Calculated properties

Crystal & Space group & System & Functional & Remark & Result & expt. \\
\hline
Bi$_2$GeSb$_2$Te$_7$ & No. 164 & - & rev-vdW-DF2 & doubtful: the gap is so narrow that the bands may be inverted & effective mass of electrons 0.10 m_0 & - \\
CN$_2$Ti$_2$V & No. 164 & - & DFT-PBEsol & doubtful & N(E) within ~0.2 eV of E$_F$ 0.470 states/eV per atom & - \\
Ga4SbAs3 & P-43m & - & DFT-PBEsol & - & compression modulus 63 GPa & - \\
manganese aluminum boride MAB phase & - & - & DFT-r2SCAN & doubtful: it includes the strain energy of another functional's geometry & formation energy from the elements -0.35 eV/atom & - \\
lanthanum niobate & No. 115 & - & revTPSS & - & calculated smallest direct gap 2.089 eV & LaNbO4 (monoclinic fergusonite, C2/c): band gap = 4.35 eV (powder, UV-vis diffuse reflectance) \\
ilmenite (FeO$_3$Ti) & - & - & DFT-PBE & - & a-axis lattice constant 5.084 angstrom; lattice parameter c 14.09 angstrom; calculated density 4.791 g/cm³; ⟨d$_{NN}$⟩ 1.935 angstrom & a = 5.093, c = 14.055 Å (ilmenite), density = 4.79 g/cm³ (ilmenite) \\
GeIn$_8$O$_{16}$Si & No. 2 & - & TPSS & - & effective mass of electrons 0.22 m_0 & - \\
tin dioxide & No. 137 & - & DFT-PBE & - & mean atomic volume 12.0 Å3/atom & SnO2 (P42/mnm): volume = 11.92 Å³/atom (diffraction) \\
Ge$_2$PbSi$_7$ & No. 160 & - & PET-OMat-S (machine-learned potential) & - & formation energy from the elements 0.16 eV/atom & - \\
bcc Fe & Im-3m & - & DFT-PBE & - & Debye temperature Θ$_D$ from the average sound velocity 470.4 K & Debye temperature = 470 K (compiled low-temperature limit) \\
I$_6$TiV & No. 162 & uniaxial [0001] strain of +0.5% & PBE+D3(BJ) & - & avg. transverse strain ε$_T$ -0.072 % & - \\
InGaS3 & R32 & - & MACE-MPA-0 (machine-learned potential) & - & mean atomic volume 20.7 Å3/atom & - \\